DFT results

crystal  space group  system  theory  result  expt.
tetragonal ordered Sn0.5Ge1.5Pb  I-4m2  -  DFT (PBE)  density ρ 6.438 g cm⁻³; average nearest-neighbour interatomic distance 2.747 Å; lattice parameter a 4.497 Å; c-axis lattice parameter 19.16 Å; average nearest-neighbor distance at the 4-coordinate Pb site 2.778 Å  -
Ta2WTiO8  Pm  -  DFT (PBE)  density ρ 8.628 g cm⁻³; average nearest-neighbour interatomic distance 2.005 Å; lattice parameter a 4.880 Å; cell length b 2.909 Å; c-axis lattice parameter 9.784 Å; cell angle beta (conventional cell) 90.91 degrees  -
InGaN2  P3m1  -  r2SCAN meta-GGA  density ρ 6.533 g cm⁻³; average nearest-neighbour interatomic distance 1.998 Å; lattice parameter a 3.365 Å; c-axis lattice parameter 5.509 Å; average nearest-neighbor distance at the 4-coordinate Ga site 2.004 Å  -
trigonal Ge3S2Se  P-3m1  -  r2SCAN meta-GGA  density ρ 4.883 g cm⁻³; average nearest-neighbour interatomic distance 2.723 Å; lattice parameter a 3.870 Å; c-axis lattice parameter 9.466 Å; average nearest-neighbor distance at the 6-coordinate Ge site 2.736 Å  -
BP  Fmm2  -  rVV10  density ρ 2.042 g cm⁻³; average nearest-neighbour interatomic distance 1.861 Å; lattice parameter a 3.227 Å; cell length b 7.551 Å; c-axis lattice parameter 5.578 Å; minimum distance from B to any other atom 1.861 Å  BP (sphalerite, F-43m): density = 2.97 g/cm³ (theoretical (X-ray) density)
trigonal Hg3S2Se  P3m1  -  DFT (PBEsol)  density ρ 7.734 g cm⁻³; lattice parameter a 4.221 Å; average nearest-neighbor distance at the 4-coordinate Hg site 2.588 Å  -
hcp aluminum  P63/mmc  -  DFT (PBEsol)  density ρ 2.744 g cm⁻³; average nearest-neighbour interatomic distance 2.841 Å; lattice parameter a 2.841 Å; c-axis lattice parameter 4.671 Å; average nearest-neighbor distance at the 12-coordinate Al site 2.847 Å  Al (cubic, Fm-3m): density = 2.7 g/cm³ (293 K)
ZrO2  P3121  -  DFT (PBE)  density ρ 2.665 g cm⁻³; average nearest-neighbour interatomic distance 1.968 Å; lattice parameter a 6.233 Å; c-axis lattice parameter 6.845 Å; average nearest-neighbor distance at the 4-coordinate Zr site 1.968 Å  ZrO2 (α, P21/c): density = 5.68 g/cm³
rutile ruthenium dioxide  -  -  DFT (PBE)  density ρ 6.951 g cm⁻³; average nearest-neighbour interatomic distance 1.953 Å; lattice parameter a 4.518 Å; c-axis lattice parameter 3.115 Å; average nearest-neighbor distance at the 6-coordinate Ru site 1.979 Å  density = 6.97 g/cm³ (tetragonal, relative density), a = 4.492, c = 3.106 Å (rutile, 295 K)
tetragonal barium titanate  -  -  DFT (PBE)  density ρ 5.796 g cm⁻³; average nearest-neighbour interatomic distance 2.087 Å; lattice parameter a 3.986 Å; c-axis lattice parameter 4.206 Å; average nearest-neighbor distance at the 4-coordinate Ba site 2.807 Å  density = 6 g/cm³ (perovskite, approximate), a = 3.99, c = 4.04 Å (tetragonal perovskite)
L12 MnNi3  Pm-3m  -  DFT (PBEsol)  density ρ 8.910 g cm⁻³; average nearest-neighbour interatomic distance 2.478 Å; lattice parameter a 3.505 Å; average nearest-neighbor distance at the 12-coordinate Mn site 2.478 Å  a = 3.59 Å (L1_2)
orthorhombic SrCaZrMnO6  Pmmm  -  DFT (PBEsol)  density ρ 5.041 g cm⁻³; average nearest-neighbour interatomic distance 2.079 Å; lattice parameter a 4.007 Å; cell length b 5.508 Å; c-axis lattice parameter 5.521 Å; average nearest-neighbor distance at the 6-coordinate Zr site 2.031 Å  -
Si  Ia-3  +1% biaxial strain in the (001) plane  DFT (PBE)  density ρ 2.490 g cm⁻³; average nearest-neighbour interatomic distance 2.340 Å; minimum first-shell coordination distance d_min of Si 2.340 Å; maximum first-shell Si–neighbour separation r_max 2.415 Å; out-of-plane strain ε⊥ for the (001) orientation -0.544 %  Si (Si-III (gamma), cubic, Ia-3): density = 2.559 g/cm³ (metastable, after pressure release)
tetragonal Ga4Al3As6P  I-4m2  -  DFT (PBEsol)  density ρ 4.446 g cm⁻³; average nearest-neighbour interatomic distance 2.438 Å; lattice parameter a 3.991 Å; c-axis lattice parameter 39.42 Å; average nearest-neighbor distance at the 4-coordinate P site 2.395 Å  -
MnPd2Li  Fm-3m  -  DFT (PBEsol)  density ρ 8.386 g cm⁻³; average nearest-neighbour interatomic distance 2.604 Å; lattice parameter a 6.015 Å; average nearest-neighbor distance at the 8-coordinate Li site 2.604 Å  -
tetragonal NbCo2Ru  P4/mmm  -  r2SCAN meta-GGA  density ρ 10.21 g cm⁻³; average nearest-neighbour interatomic distance 2.618 Å; lattice parameter a 3.702 Å; c-axis lattice parameter 3.701 Å; average nearest-neighbor distance at the 12-coordinate Ru site 2.618 Å  -
GaAlN2  R3m  -  DFT (PBE)  density ρ 4.622 g cm⁻³; average nearest-neighbour interatomic distance 1.918 Å; lattice parameter a 3.164 Å; c-axis lattice parameter 15.50 Å; average nearest-neighbor distance at the 4-coordinate N site 1.938 Å  -
orthorhombic CoPdGeSi  Pmm2  -  DFT (PBE)  density ρ 8.060 g cm⁻³; average nearest-neighbour interatomic distance 2.398 Å; lattice parameter a 3.256 Å; cell length b 3.303 Å; c-axis lattice parameter 5.097 Å; average nearest-neighbor distance at the 10-coordinate Pd site 2.677 Å  -
TaSTe  P-6m2  -  rev-vdW-DF2  density ρ 8.394 g cm⁻³; average nearest-neighbour interatomic distance 2.650 Å; lattice parameter a 3.418 Å; c-axis lattice parameter 13.32 Å; average nearest-neighbor distance at the 6-coordinate Ta site 2.650 Å  -
W3SiC4  P-43m  -  DFT (PBEsol)  density ρ 10.73 g cm⁻³; average nearest-neighbour interatomic distance 1.933 Å; lattice parameter a 4.596 Å; average nearest-neighbor distance at the 4-coordinate W site 2.032 Å  -
trigonal HfZrTaO6  P-3m1  P-3m1 order with 33% unlike pairs  DFT (PBE)  density ρ 9.299 g cm⁻³; average nearest-neighbour interatomic distance 2.177 Å; lattice parameter a 3.579 Å; c-axis lattice parameter 17.60 Å  -
B2NSb  P-6m2  -  rev-vdW-DF2  density ρ 4.157 g cm⁻³; average nearest-neighbour interatomic distance 1.944 Å; lattice parameter a 3.367 Å; average nearest-neighbor distance at the 3-coordinate Sb site 1.944 Å  -
LuN  Fm-3m  -0.8% biaxial strain in the (001) plane  DFT (PBEsol)  density ρ 12.26 g cm⁻³; average nearest-neighbour interatomic distance 2.330 Å; minimum first-shell coordination distance d_min of N 2.330 Å; maximum first-shell N–neighbour separation r_max 2.357 Å; out-of-plane strain ε⊥ for the (001) orientation 0.336 %  unstrained LuN (cubic, Fm-3m): density = 11.6 g/cm³ (298 K)
orthorhombic NbWO5  Amm2  -  DFT (PBEsol)  density ρ 6.331 g cm⁻³; average nearest-neighbour interatomic distance 1.909 Å; lattice parameter a 3.817 Å; cell length b 3.794 Å; c-axis lattice parameter 12.92 Å; average nearest-neighbor distance at the 6-coordinate Nb site 1.999 Å  -
monoclinic TaSbO5  Pm  -  DFT (PBE)  density ρ 6.459 g cm⁻³; average nearest-neighbour interatomic distance 1.936 Å; lattice parameter a 3.891 Å; cell length b 3.854 Å; c-axis lattice parameter 6.798 Å; cell angle beta (conventional cell) 105.2 degrees  -
tetragonal GaYN2  P-4m2  -  DFT (PBE)  density ρ 5.182 g cm⁻³; average nearest-neighbour interatomic distance 2.091 Å; lattice parameter a 3.500 Å; c-axis lattice parameter 4.883 Å; average nearest-neighbor distance at the 4-coordinate Y site 2.232 Å  -
orthorhombic ordered In0.25Al0.75Sb  Amm2  -  DFT (PBE)  density ρ 4.473 g cm⁻³; average nearest-neighbour interatomic distance 2.716 Å; lattice parameter a 4.477 Å; cell length b 8.952 Å; c-axis lattice parameter 12.65 Å; average nearest-neighbor distance at the 4-coordinate Sb site 2.741 Å  -
cubic spinel zinc indate  -  +0.5% biaxial strain in the (001) plane  DFT (PBE)  density ρ 6.396 g cm⁻³; average nearest-neighbour interatomic distance 2.102 Å; minimum first-shell coordination distance d_min of O 2.061 Å; maximum first-shell O–neighbour separation r_max 2.215 Å; out-of-plane strain ε⊥ for the (001) orientation -0.539 %  -
rhombohedral PtCo2NiSi8  R3m  -  DFT (PBE)  density ρ 5.980 g cm⁻³; average nearest-neighbour interatomic distance 2.312 Å; lattice parameter a 3.858 Å; c-axis lattice parameter 38.54 Å; average nearest-neighbor distance at the 8-coordinate Pt site 2.490 Å  -
monoclinic ordered Ge0.6Sn0.4Te  C2/m  -  DFT (PBEsol)  density ρ 6.515 g cm⁻³; average nearest-neighbour interatomic distance 2.965 Å; lattice parameter a 13.53 Å; cell length b 6.069 Å; c-axis lattice parameter 9.573 Å; cell angle beta (conventional cell) 134.8 degrees  -
tetragonal ZrWO5  I4mm  -  r2SCAN meta-GGA  density ρ 4.297 g cm⁻³; average nearest-neighbour interatomic distance 1.873 Å; lattice parameter a 5.318 Å; c-axis lattice parameter 9.703 Å; average nearest-neighbor distance at the 5-coordinate Zr site 2.028 Å  -
monoclinic RuNi3Si4  Pm  -  DFT (PBE)  density ρ 6.412 g cm⁻³; average nearest-neighbour interatomic distance 2.324 Å; lattice parameter a 5.445 Å; cell length b 3.072 Å; c-axis lattice parameter 6.030 Å; cell angle beta (conventional cell) 90.13 degrees  -